DFT results

Q: What does r2SCAN meta-GGA give for Sn4AuRb3 in Pmmn, No. 59?
A: The cell volume per atom is 39.8 Å^3/atom.

Task: estimate the r2SCAN meta-GGA result for Ni3Cu in I4/mmm.
Answer: cell volume per atom 10.7 Å^3/atom

Q: What does r2SCAN meta-GGA give for Mn5Ba5O14 in Ama2, No. 40?
A: The cell volume per atom is 13.6 Å^3/atom.

Task: estimate the r2SCAN+rVV10 result for GaNa2H5 in C2/c, No. 15.
Answer: cell volume per atom 12.3 Å^3/atom

Task: estimate the r2SCAN meta-GGA result for ZnBaGe in P63/mmc, No. 194 (no spin).
Answer: cell volume per atom 27.6 Å^3/atom
Experimentally, ZnBaGe (P63/mmc) has a volume of 27.68 Å³/atom (diffraction).

Q: What does r2SCAN meta-GGA give for ZrTiSb in I4/mmm?
A: The cell volume per atom is 20.7 Å^3/atom.

Task: estimate the HSE06 hybrid DFT result for Mg3MnS4 in P-43m.
Answer: cell volume per atom 22.6 Å^3/atom

Q: What does r2SCAN meta-GGA give for Mn2La3S6Br in P21, No. 4?
A: The cell volume per atom is 24.4 Å^3/atom.